DFT results

When Th$_3$SiN (space group Pnma) is calculated with r2SCAN, the formation energy per atom is -0.94 eV per atom.

When tetragonal CaSi$_2$ is calculated with PBE, the formation energy per atom is -0.37 eV per atom. As measured, CaSi2 (6-layer polytype, R-3m) has a formation enthalpy of -113.4 kJ/mol (powder, 298 K, Knudsen effusion mass spectrometry and microbalance).

When La$_4$Pt$_3$Ge$_2$Te$_2$ (space group Imm2) is calculated with PBE, the formation energy per atom is -1.25 eV per atom.

We ran r2SCAN on K$_3$Au(CN)$_2$ (space group P$\bar{3}$m1) and found that its formation energy per atom is -0.33 eV per atom.

We ran r2SCAN+U on NaMnCrBr$_6$ (space group R3) and found that its formation energy per atom is -1.17 eV per atom.

We ran r2SCAN+U on double perovskite Ca$_2$CrTaO$_6$ and found that its formation energy per atom is -3.20 eV per atom.

When AcZnNS (space group P63mc) is calculated with r2SCAN+rVV10, the formation energy per atom is -1.34 eV per atom.

We ran r2SCAN+rVV10 on ScSn$_2$TaO$_6$ (space group Pc) and found that its formation energy per atom is -2.58 eV per atom.

When Ba$_2$NiCrO$_6$ (space group Fm$\bar{3}$m) is calculated with r2SCAN+U, the formation energy per atom is -2.19 eV per atom.

We ran r2SCAN+U on Li$_2$MgSiO$_4$ (space group Imma) and found that its formation energy per atom is -2.82 eV per atom.

We ran r2SCAN on CaMg$_3$Cd$_2$P$_4$ (space group P$\bar{3}$m1) and found that its formation energy per atom is -0.76 eV per atom.

When MnOF (space group P2$_1$/m) is calculated with r2SCAN+rVV10, the formation energy per atom is -2.43 eV per atom.

We ran r2SCAN on MgRhIn (space group Pmmm) and found that its formation energy per atom is -0.49 eV per atom.

We ran HSE06 on cubic elpasolite Cs$_2$LiLaBr$_6$ and found that its formation energy per atom is -2.03 eV per atom.

When FePdCl$_6$ (space group C2) is calculated with r2SCAN+U+rVV10, the formation energy per atom is -0.80 eV per atom.

We ran r2SCAN+U on Li$_3$Cr$_2$TiO$_6$ (space group C2/m) and found that its formation energy per atom is -2.55 eV per atom.

When Hf$_3$Ni$_2$PtAl$_3$ (space group P$\bar{6}$2m) is calculated with r2SCAN, the formation energy per atom is -0.82 eV per atom.

When HfTaOs$_6$B (space group P4/mmm) is calculated with r2SCAN, the formation energy per atom is -0.25 eV per atom.

We ran r2SCAN on Cs$_2$InGaTe$_4$ (space group I$\bar{4}$2m) and found that its formation energy per atom is -0.89 eV per atom.

When Cs$_2$Ta(O$_2$)F$_5$ (space group P1) is calculated with r2SCAN+rVV10, the formation energy per atom is -3.00 eV per atom.

We ran PBE on WCoP (space group P$\bar{6}$2m) and found that its formation energy per atom is -0.45 eV per atom.

When Cs2CaMoF6 (space group Fm-3m) is calculated with r2SCAN, the formation energy per atom is -2.96 eV per atom.

When BaLaCrO$_4$ (space group Cmc2$_1$) is calculated with r2SCAN+U, the formation energy per atom is -3.09 eV per atom.

When Ti3PbBi2 (space group P-6m2) is calculated with r2SCAN, the formation energy per atom is -0.21 eV per atom.